Simulation summary

| Crystal | Symmetry | Case | Theory | Computed direct band gap [eV] | experiment |
|---|---|---|---|---|---|
| MgZnO2 | P3m1 | +3% biaxial strain in the (0001) plane, other dimensions held | GW (G0W0@PBE) | 3.299 | MgZnO2 (alloy, P63mc): band gap 4.5 eV (film) |
| MgCdSe2 | R3m | - | HSE06@PBE | 2.048 | - |
| BaSrHf2O6 | P4/mmm | +1.6% biaxial strain in the (110) plane, other dimensions held | PBE0@PBE | 6.252 | - |
| GeC7 | P-43m | +1% biaxial strain in the (001) plane | GW (G0W0@PBE) | 3.264 | - |
| CdZnTe2 | P3m1 | - | PBE+D3(BJ) | 0.747 | - |
| Hf1 S2 Se2 Zr1 | P3m1, No. 156 | +1.2% biaxial strain in the (0001) plane | DFT (LDA) | 1.037 | - |
| Bi1 C2 Nb1 | P6₃mc, No. 186 | at 1 GPa | r2SCAN+D3(BJ)-ATM | 1.320 | - |
| WSSe | Cm | -0.8% biaxial strain in the (100) plane | DFT (LDA) | 1.258 | WSSe (alloy, P63/mmc): optical gap 1.77 eV (1 layer, micro-photoluminescence peak) |
| α-sodium cobalt oxide | - | - | LDA (VWN) | 0.762 | - |
| GaAlO3 | R-3 | at 3 GPa | DFT-r2SCAN | 5.117 | GaAlO3 (alloy, R-3c): band gap 6.45 eV (film, XPS energy-loss onset) |
| Al1 In1 P1 Sb1 | Pmm2, No. 25 | +0.75% biaxial strain in the (010) plane | GW (G0W0@PBE) | 0.753 | - |
| LuAlO₃ (LuAP) | Imma, No. 74 | - | PBE0@PBE | 7.109 | - |